DFT results

At the DFT-r2SCAN level, Ti2Nb4Ga3C3 (C2/c) shows a V/N of 14.1 Å3/atom. According to DFT-r2SCAN, Y8CO4N3 (R-3m) has a V/N of 14.4 Å3/atom. At the r2SCAN+U level, Ca2FeAlO5 (tetracalcium aluminoferrite) (Pnma) shows a V/N of 11.6 Å3/atom. At the DFT-r2SCAN level, Zr3InS (Cmcm) shows a V/N of 21.1 Å3/atom. Experiment gives KMgP3O9 (P-6c2) a volume of 13.19 Å³/atom (diffraction). At the DFT-r2SCAN level, KMgP3O9 (R3) shows a V/N of 15.0 Å3/atom. According to r2SCAN+rVV10, Na2Sc2NpSe6 (C2/m) has a V/N of 25.5 Å3/atom. According to r2SCAN+U, Sr2Y2Cu2O7 (Ima2) has a V/N of 13.6 Å3/atom. According to DFT-r2SCAN, Tl2Pt5S6 (P2_1/c) has a V/N of 21.0 Å3/atom.